1. In2Al2P3Sb in Cm: DFT-PBEsol formation energy -0.28 eV/atom
2. Ba5Au2O8 in I4/mmm: DFT-PBEsol (remark: doubtful) mean electronic relative permittivity 4.982, long-wavelength refractive index (mean over directions) 2.232
3. Cs2HfF6 in P-3m1: mBEEF volume 20.2 Å³/atom [experimental value: volume = 19.65 Å³/atom (diffraction)]
4. Ba2ScTaO6 in P4/mmm: DFT-r2SCAN (remark: doubtful) hole mass (harmonic mean over directions) 0.840 m_e
5. V2Fe in Cmcm, constrained to the Ti2Fe lattice: DFT (LDA) density of states within about 0.2 eV of the Fermi level 1.212 states/eV per atom, spin polarisation near the Fermi level 40.12 %, largest spin moment on one atom 0.901 μB
6. Ga2S5 in I4/m: PET-MAD-S 1.6+D3(BJ) (machine-learned potential) volume 20.4 Å³/atom
7. CdS in R3m, (0001) in-plane biaxial strain of +2.25%: DD-RSH-CAM calculated smallest direct gap 2.535 eV [experimental value: unstrained CdS (P63mc): band gap = 2.4 eV (bulk)]
8. GaAl3As3Sb in R3m: r2SCAN-L formation energy -0.45 eV/atom